trigonal SrBaS2O8 (P-3m1), Te_S center, 1 in 6 | DD-RSH-CAM | calculated widest gap near the Fermi level 8.919 eV | calculated gap between filled and empty levels 8.919 eV
monoclinic zinc tantalum oxide Zn3Ta2O8 (C2/c), H_O center (site 3 of 4), 1 in 16 | HSE | calculated widest gap near the Fermi level 3.686 eV | calculated gap between filled and empty levels 1.372 eV | net spin moment of the cell 1 μB | largest spin moment on one atom 0.214 μB; vs observed: undoped Zn3Ta2O8 (C2/c): band gap 4.5 eV (powder, UV-Vis diffuse reflectance)
In3Al4As4Sb3 (Cm), Mg substituting for Al (site 4 of 4), 1 in 12 | HSE | calculated widest gap near the Fermi level 0.322 eV | calculated gap between filled and empty levels 0.000 eV
Ba2SrV2O8 (R-3m), neutral O vacancy (2-fold site), 26-atom cell | rSCAN (remark: doubtful: the cell's symmetry or starting geometry may have kept it from a lower structure) | calculated widest gap near the Fermi level 2.858 eV | calculated gap between filled and empty levels 1.157 eV
orthorhombic HgCd2SeTe2 (Cmc2_1) | TASK | calculated widest gap near the Fermi level 1.133 eV | calculated gap between filled and empty levels 1.133 eV
GaB4P5 (Imm2), neutral P vacancy (next to 2 B and 2 Ga), 30-atom cell | GGA-PBEsol (remark: doubtful: the moment doesn't fit the electron count, so bands are partly filled on this k-mesh) | calculated widest gap near the Fermi level 0.639 eV | calculated gap between filled and empty levels 0.000 eV
Al8AsSb7 (P3m1) | DD-r²SCANH | calculated widest gap near the Fermi level 1.107 eV | calculated gap between filled and empty levels 1.107 eV
rhombohedral GeHfO3 (R3m), Al_Ge center, 1 in 7 | GGA-PBEsol (remark: doubtful) | calculated widest gap near the Fermi level 1.562 eV
rhombohedral lithium gallium manganese oxide LiGaMn2O6 (R3) | HSE | calculated widest gap near the Fermi level 2.382 eV | calculated gap between filled and empty levels 2.382 eV | largest spin moment on one atom 2.791 μB
rhombohedral cesium potassium mercury antimonide Cs2K2HgSb2 (R-3m) | HSE | calculated widest gap near the Fermi level 1.330 eV | calculated gap between filled and empty levels 1.330 eV
Cu2CoCrO4 (C2/m), Cl substituting for O (next to 3 Co and 1 Cu), 1 in 16 | TPSSh | calculated widest gap near the Fermi level 0.892 eV | calculated gap between filled and empty levels 0.000 eV
tetragonal copper zinc oxide Cu2ZnO4 (I4_1/amd), Ga_Zn center, 1 in 4 | HSE (remark: not the ground state) | calculated widest gap near the Fermi level 1.210 eV | calculated gap between filled and empty levels 0.000 eV | net spin moment of the cell 15 μB | largest spin moment on one atom 0.982 μB
monoclinic hafnium germanate (HfGeO4) (C2/c), Si_Ge center, 1 in 4 | HSE | calculated widest gap near the Fermi level 6.247 eV | calculated gap between filled and empty levels 6.247 eV
CsPbInCl6 (P312), Al substituting for Pb, 1 in 6 | HSE | calculated widest gap near the Fermi level 3.474 eV | net spin moment of the cell 1 μB | largest spin moment on one atom 0.115 μB
LN-type zinc metatitanate, As_O center, 1 in 24 | r²SCAN | calculated widest gap near the Fermi level 0.860 eV | calculated gap between filled and empty levels 0.860 eV; vs observed: undoped ZnTiO3 (R-3): band gap 3.1 eV
trigonal Hf3S5Te (P31m), neutral V_S center (site 1 of 2), 27-atom cell | rVV10 | calculated widest gap near the Fermi level 1.019 eV | calculated gap between filled and empty levels 0.000 eV
Y2MnS4 (Cmc21), O substituting for S (site 4 of 4), 1 in 16 | HSE (remark: not the ground state) | calculated widest gap near the Fermi level 1.680 eV | calculated gap between filled and empty levels 1.680 eV | net spin moment of the cell 20 μB | largest spin moment on one atom 4.557 μB
rhombohedral potassium strontium bromide KSrBr3 (R-3) | r²SCANh | calculated widest gap near the Fermi level 5.899 eV | calculated gap between filled and empty levels 5.899 eV
trigonal lead cadmium sulfide Pb5CdS6 (P-3m1), neutral V_S center (site 2 of 3), 36-atom cell | HSE | calculated widest gap near the Fermi level 0.791 eV | calculated gap between filled and empty levels 0.791 eV
LaAuS2 (Pnnm) | r²SCAN | calculated widest gap near the Fermi level 1.937 eV | calculated gap between filled and empty levels 1.937 eV
monoclinic strontium tungsten oxide (SrWO4) (C2/c), Co_W center, 1 in 4 | HSE | calculated widest gap near the Fermi level 2.177 eV | calculated gap between filled and empty levels 2.177 eV | net spin moment of the cell 3 μB | largest spin moment on one atom 1.849 μB
tetragonal Na2FrSbS4 (I-42m), Sn_Sb center, 1 in 4 | HSE12 | calculated widest gap near the Fermi level 2.903 eV | net spin moment of the cell 1 μB | largest spin moment on one atom 0.150 μB
orthorhombic francium thallium iodide FrTl3I4 (Cmmm), In_Tl center (site 1 of 2), 1 in 12 | HSE | calculated widest gap near the Fermi level 2.821 eV | calculated gap between filled and empty levels 2.821 eV
monoclinic zinc aluminum oxide ZnAl4O7 (C2/c), neutral Zn_Al center (site 2 of 2), 48-atom cell | M06-SX | calculated widest gap near the Fermi level 3.372 eV | calculated gap between filled and empty levels 2.331 eV | net spin moment of the cell 1 μB | largest spin moment on one atom 0.693 μB